We ran DFT (r2SCAN) on DyMg<sub>2</sub>Rh<sub>3</sub> (I4/mmm) and found that its atomic volume is 16.4 Å³/atom.
When BaTeF6 (P21) is calculated with r²SCAN+rVV10, the atomic volume is 14.9 Å³/atom. Experimentally, BaTeF6 (Fdd2) has a volume of 16.11 Å³/atom (diffraction).
When NiPd<sub>2</sub>Ti (P4/mmm) is calculated with DFT (r2SCAN), the atomic volume is 13.7 Å³/atom.
When CoH<sub>6</sub>K<sub>2</sub>Li (Fm-3m) is calculated with r²SCAN+rVV10, the atomic volume is 10.9 Å³/atom.
We ran DFT (r2SCAN) on BaFe2N2 (C2/c) and found that its atomic volume is 15.7 Å³/atom.
We ran DFT (r2SCAN) on MoSi (P-6m2) and found that its atomic volume is 14.8 Å³/atom.
We ran DFT (r2SCAN) on LiTi3O4 (C2/m) and found that its atomic volume is 9.2 Å³/atom.
We ran r²SCAN+D4 on GeSiTe<sub>3</sub> (R3m) and found that its atomic volume is 27.7 Å³/atom.
We ran r²SCAN+rVV10 on Mo<sub>4</sub>Se<sub>8</sub>Si (F-43m) and found that its atomic volume is 20.1 Å³/atom.
We ran DFT (r2SCAN) on ordered Mg<sub>0.25</sub>Zn<sub>0.75</sub>O (Pm-3m) and found that its atomic volume is 9.6 Å³/atom.
When GeSi2Se6 (C2/c) is calculated with HSEsol, the atomic volume is 25.7 Å³/atom.
When As<sub>2</sub>In<sub>3</sub>P (I-4m2) is calculated with r²SCAN+rVV10, the atomic volume is 27.2 Å³/atom.
When antiferroelectric lead zirconate is calculated with r²SCANh, the atomic volume is 14.3 Å³/atom. Experiment gives it a volume of 14.25 Å³/atom (300 K, diffraction).
We ran hybrid DFT (HSE06) on Cu<sub>3</sub>In<sub>3</sub>Ni<sub>4</sub>SnZr<sub>4</sub> (R3m) and found that its atomic volume is 16.5 Å³/atom.
When AgCoNiO<sub>4</sub> (Pna2<sub>1</sub>) is calculated with HSEsol, the atomic volume is 11.4 Å³/atom.
We ran DFT (r2SCAN) on BaPd (Cmcm) and found that its atomic volume is 30.6 Å³/atom.
When Cr<sub>2</sub>O<sub>6</sub>RaV (Cmc2<sub>1</sub>) is calculated with r²SCAN+U, the atomic volume is 14.5 Å³/atom.
We ran hybrid DFT (HSE06) on Zn3N2 (C2/m) and found that its atomic volume is 12.5 Å³/atom.
We ran DFT (r2SCAN) on Ag3Au3In (Cm) and found that its atomic volume is 18.0 Å³/atom.
We ran hybrid DFT (HSE06) on ordered Ge<sub>0.5</sub>Si<sub>0.5</sub>B<sub>19</sub>As<sub>19</sub> (P1) and found that its atomic volume is 13.8 Å³/atom.
We ran r²SCAN+U on O<sub>9</sub>Ta<sub>2</sub>V<sub>4</sub> (P321) and found that its atomic volume is 11.1 Å³/atom.
We ran DFT (r2SCAN) on Nb<sub>3</sub>P (I-4) and found that its atomic volume is 16.5 Å³/atom.
We ran r²SCAN+U on Mg2Zn3Ti5O15 (R-3) and found that its atomic volume is 10.3 Å³/atom.
When HgO (F-43m) is calculated with r²SCAN+rVV10, the atomic volume is 17.5 Å³/atom. Experiment gives HgO (Imm2) a volume of 16.13 Å³/atom (diffraction).